Simulation summary

[DFT-LDA] MoS3SeTa (P3m1, no. 156): density of states within about 0.2 eV of the Fermi level = 0.437 states/eV per atom
[rigid-ion Morse (force field)] tetragonal BaTiO3 (P4mm), +0.8% biaxial strain in the (100) plane (remark: doubtful): volume = 13 Å³/atom; vs lab value: unstrained BaTiO3 (P4mm): volume = 12.86 Å³/atom (diffraction)
[SevenNet-l3i5 (machine-learned potential)] Sr2NbZrO6 (strontium niobium zirconium oxide) (P4/mmm, no. 123): lowest optical phonon at the zone centre (negative if imaginary) = -36.35 cm⁻¹
[DFT (PBEsol)] 4H-CSi (P6_3mc, no. 186), -3% biaxial strain in the (0001) plane: energy relative to the unstrained cell = 37.27 meV/atom, mean in-plane stress, positive in tension = -20.25 GPa
[PBE+D3(BJ)] HfSnP2Br2 (Pm): lattice constant a = 5.690 Å, lattice constant b = 3.778 Å, lattice constant c = 6.857 Å, density = 5.850 g/cm³, mean distance to the nearest neighbour = 2.606 Å, β of the conventional cell = 91.91 °
[optB88-vdW] NaNbO2S (P4/mmm, no. 123), at 10 GPa (remark: doubtful): mean electron effective mass = 0.24 m_e
[LAK] Nb-Mo compound NbMo (Pm-3m, no. 221): density of states within about 0.2 eV of the Fermi level = 0.625 states/eV per atom, mean Fermi velocity = 7.714 10⁵ m/s, energy relative to the Cmm2 structure = -63.83 meV/atom
[DFT (PBEsol)] FeSi-type RuSi (P213), at 3 GPa: calculated smallest direct gap = 0.319 eV; vs lab value: RuSi (P213) at ambient pressure: band gap = 0.31 eV (activated resistivity)
[PBE+U] EuCuAlF6 (europium copper aluminum fluoride) (P-31c, no. 163): net magnetic moment = 0.8 μB/atom
[HSE06@PBE] 8H-ZnS (P63mc), -1.5% biaxial strain in the (0001) plane: calculated band gap = 3.4 eV; vs lab value: unstrained ZnS (8H, P63mc): band gap = 3.83 eV
[PET-OMat-S (machine-learned potential)] Pb2SSe (R-3m, no. 166), at 3 GPa (remark: without LO-TO splitting): highest zone-center phonon frequency = 196 cm-1
[DFT (PBEsol)] Se (Pm-3m, no. 221): density = 6.081 g/cm³, mean distance to the nearest neighbour = 2.783 Å, lattice constant a = 2.783 Å, mean distance from the Se site to its 6 nearest neighbours = 2.783 Å; vs lab value: Se (phase not stated): density = 4.81 g/cm³ (printed as specific gravity)
[MACE-MPA-0 (machine-learned potential)] Co-Pt-Pd-Ni compound Co2PtPd3Ni6 (Pmm2, no. 25) (remark: without LO-TO splitting): highest zone-center phonon frequency = 243 cm-1
[HSE06@PBE] ZrSe2 (zirconium selenide) (P4_2/nmc, no. 137): calculated band gap = 1.4 eV; vs lab value: ZrSe2 (1T, P-3m1): band gap = 1.1 eV
[r²SCAN+D3(BJ)] GaNaSeTe (R3m, no. 160) (remark: doubtful): volume = 30 Å³/atom
[rSCAN] NbMnCoAl (F-43m): mean electron effective mass = 0.90 m_e